Computed values

When ZnCd<sub>2</sub>MgS<sub>4</sub> in P3m1 is calculated with DFT (PBE), the theoretical minimum direct band gap is 1.522 eV. We ran HSE06 hybrid DFT on ScGaAl2N4 in P4mm (-3% uniaxial strain along [100]) and found that its theoretical minimum direct band gap is 1.745 eV. When Ta<sub>2</sub>Pb<sub>3</sub>O<sub>8</sub> in C2 is calculated with HSE06 hybrid DFT, the theoretical minimum direct band gap is 4.169 eV. When Sn2SSe3 in C2/m (+2% biaxial strain in the (100) plane) is calculated with r2SCAN+rVV10, the theoretical minimum direct band gap is 0.609 eV. When BaSrHfTiO6 in Cm (+2% uniaxial strain along [001]) is calculated with PBE0, the theoretical minimum direct band gap is 4.690 eV. We ran HSE06@PBE on BiLi<sub>5</sub>O in F-43m (4 GPa) and found that its theoretical minimum direct band gap is 1.175 eV. When unstrained V2Zn3O8 (Cmce) is measured, the band gap is 2.96 eV (powder, UV-vis absorption edge with integrating sphere). When V<sub>2</sub>Zn<sub>3</sub>O<sub>8</sub> in Cmce (biaxial ε<sub>∥</sub> = +2.4%, (100) plane) is calculated with PBE0, the theoretical minimum direct band gap is 5.068 eV. We ran PW91 on MgZnHf2O6 in R3 and found that its theoretical minimum direct band gap is 4.819 eV. When a nanosheet of GeBiInTe<sub>4</sub> is calculated with HSE06@PBE, the theoretical minimum direct band gap is 1.083 eV. We ran PBE+D3 on ZnSn<sub>2</sub>CdO<sub>4</sub> in I4mm (with the lattice vectors of MgSn<sub>2</sub>ZnO<sub>4</sub>) and found that its theoretical minimum direct band gap is 0.960 eV. We ran HSE06@PBE on Cd<sub>2</sub>SSe in R3m and found that its theoretical minimum direct band gap is 1.394 eV. When AlB<sub>4</sub>N<sub>3</sub>As<sub>2</sub> in Cm is calculated with PBEsol+D3(BJ), the theoretical minimum direct band gap is 1.387 eV. When AlGa<sub>2</sub>As<sub>2</sub>Sb in I-4m2 is calculated with PBEsol+D3(BJ), the theoretical minimum direct band gap is 0.422 eV. When WMo3Se4Te4 in Imm2 is calculated with HSE06 hybrid DFT, the theoretical minimum direct band gap is 1.347 eV. In the lab, CuGaSe2 (I-42d) at ambient pressure shows a band gap of 1.7 eV (experimental value quoted from Samanta). We ran HSE06 hybrid DFT on chalcopyrite CuGaSe2 in I-42d (at 4 GPa) and found that its theoretical minimum direct band gap is 1.532 eV. When Cs2PbSnBr6 in P4/m is calculated with RPBE, the theoretical minimum direct band gap is 1.457 eV.